Computed values

| crystal | space group | system | theory | remark | result | experiment |
|---|---|---|---|---|---|---|
| In2SnSe5 | P1 | - | PET-MAD-S 1.6 (machine-learned potential) | - | volume 33.4 Å³ per atom | - |
| monoclinic Cd₃BiBr₂Cl | Pm, no. 6 | - | DFT-PBEsol | - | mean distance from the Bi site to its 4 nearest neighbours 2.780 Å | - |
| tetragonal intermetallic TaPtZn₂ | P4mm, no. 99 | - | DFT (LDA) | - | density of states within about 0.2 eV of the Fermi level 0.318 states/eV per atom; mean Fermi velocity 5.370 10⁵ m/s | - |
| trigonal Zr₃Nb₂MoN₆ (zirconium niobium molybdenum nitride) | P3m1, no. 156 | - | DFT-HSE06 | - | computed band gap 0.00 eV | - |
| rhombohedral K₃Ag₃AsP | R3m, no. 160 | - | DFT-PBEsol | - | formation energy -0.33 eV per atom | - |
| rhombohedral Zr₂AsP | R3m, no. 160 | - | DFT-PBEsol | - | elastic constant C13 103.5 GPa; elastic constant C33 238.1 GPa; elastic constant C44 119.0 GPa; Drude plasma energy (mean over directions) 1.636 eV; Drude plasma energy (in the basal plane) 1.823 eV; resistivity times mean free path, ρλ (mean over directions) 63.68 10⁻¹⁶ Ω m² | - |
| tetragonal CaAg₂TiS₄ (calcium silver titanium sulfide) | I4̄, no. 82 | - | DFT-r2SCAN | - | density 3.648 g/cm³; mean distance to the nearest neighbour 2.401 Å; lattice constant a 5.792 Å; lattice constant c 11.72 Å; mean distance from the Ca site to its 4 nearest neighbours 2.708 Å | - |
| chalcopyrite CdSiAs₂ | I4̄2d, no. 122 | sheared by +1.5% between the [110] and [001] axes | DFT-r2SCAN | - | computed smallest direct gap 1.070 eV | unstrained CdSiAs2 (I-42d): band gap = 1.55 eV |
| monoclinic Ag₄SiGeTe₆ | Cm, no. 8 | - | revTPSS | - | computed band gap 0.00 eV | - |
| TaMo7 | I4/mmm | - | EAM (force field) | - | shear modulus (Hill average) 116.6 GPa; Young's modulus (Hill average) 304.1 GPa; elastic constant C11 412.6 GPa; elastic constant C12 191.4 GPa; elastic constant C13 174.2 GPa; elastic constant C33 422.9 GPa | - |
| cubic TiRuFeGe (titanium ruthenium iron germanide) | F4̄3m, no. 216 | - | DFT-HSE06 | - | lattice constant a 5.891 Å; density 9.013 g/cm³; mean distance to the nearest neighbour 2.551 Å; shortest distance from Ge to its first shell of neighbours 2.551 Å; longest distance from Ge to its first shell of neighbours 2.551 Å | - |
| In5AlP6 | P-4m2 | - | DFT (LDA) | - | hole mass (harmonic mean over directions) 0.157 m_e | - |
| trigonal Ca₂SCl₂ | P3̄m1, no. 164 | - | rev-vdW-DF2 | - | mean electron effective mass 0.67 electron masses | - |
| Sc4C2SbP | P-6m2 | - | DFT-PBEsol | without LO-TO splitting | highest zone-center phonon frequency 546 cm⁻¹ | - |
| orthorhombic intermetallic Mg₃Y₆Cu₂Ni | Cmmm, no. 65 | -1% isotropic strain within the (010) plane | DFT-HSE06 | - | computed band gap 0.00 eV | - |
| orthorhombic InAl₄P₅ (indium aluminum phosphide) | Imm2, no. 44 | sheared by +4.5% between the [100] and [001] axes | DFT-PBEsol | - | lowest optical phonon at the zone centre (negative if imaginary) 71.52 cm⁻¹; mean electronic relative permittivity 8.821; long-wavelength refractive index (mean over directions) 2.970 | - |
| MgGeSb2O8 | C2/m | - | DFT-PBEsol | without LO-TO splitting | highest zone-center phonon frequency 805 cm⁻¹ | - |
| orthorhombic Ga₂AlNSb₂ | Imm2, no. 44 | - | PET-OMat-S (machine-learned potential) | - | formation energy -0.13 eV per atom | - |
| Al5B2P2As5 | R3m | - | DFT (LDA) | doubtful: it includes the strain energy of another functional's geometry | formation energy -0.19 eV per atom | - |
| LiYOSe | R3m | - | DFT-PBEsol | - | mean electron effective mass 0.45 electron masses | - |
| rhombohedral Zn₃Al₂Te₆ (zinc aluminum telluride) | R3, no. 146 | - | DFT-PBEsol | - | formation energy -0.39 eV per atom | - |
| rhombohedral Rb₄BeP₂ (rubidium beryllium phosphide) | R3̄m, no. 166 | - | DFT-PBEsol | - | hole mass (harmonic mean over directions) 1.699 m_e; shear modulus (Hill average) 7.80 GPa; Young's modulus (Hill average) 20.30 GPa; elastic constant C11 29.79 GPa; elastic constant C12 11.77 GPa | - |
| trigonal InGa₃Te₂S₂ | P3m1, no. 156 | at 6 gigapascals | vdW-DF3-opt1 | without LO-TO splitting | highest zone-center phonon frequency 326 cm⁻¹ | - |
| orthorhombic AgBTeSe | I2₁2₁2₁, no. 24 | - | DFT-HSE06 | - | highest zone-centre vibration of the computed cell 587.4 cm⁻¹ | - |
| orthorhombic intermetallic BaPdZn₂Sn | Imm2, no. 44 | at 2 gigapascals | BEEF-vdW | - | volume 23.8 Å³ per atom | - |
| delafossite AgAlO2 | R-3m | +0.8% biaxial strain in the (0001) plane | DFT-HSE06 | - | computed smallest direct gap 4.210 eV | - |
| rhombohedral Cd₃Al₂Te₆ (cadmium aluminum telluride) | R3, no. 146 | lattice parameters set to Zn₃Al₂Te₆ values | DFT-PBEsol | - | lowest optical phonon at the zone centre (negative if imaginary) 24.94 cm⁻¹; mean electronic relative permittivity 8.956; long-wavelength refractive index (mean over directions) 2.993; birefringence (extraordinary less ordinary index) 0.165 | - |
| monoclinic SrScS₂Cl | C2/m, no. 12 | - | PET-MAD-S 1.6 (machine-learned potential) | - | formation energy -2.30 eV per atom | - |
| tetragonal LiAg₄Br₅ (lithium silver bromide) | I4/m, no. 87 | - | DFT-HSE06 | - | volume 24.2 Å³ per atom | - |
| orthorhombic Mg₃CdO₄ (magnesium cadmium oxide) | Cmmm, no. 65 | at 15 gigapascals | r2SCAN+rVV10 | - | volume 9.5 Å³ per atom | - |
| orthorhombic Fr₃CsPt₂H₄ (francium cesium platinum hydride) | Amm2, no. 38 | +3% isotropic strain within the (100) plane | r2SCAN-L | - | volume 28.8 Å³ per atom | - |
| Zr2C | P-31m | - | DFT-r2SCAN | - | lowest optical phonon at the zone centre (negative if imaginary) 70.23 cm⁻¹ | - |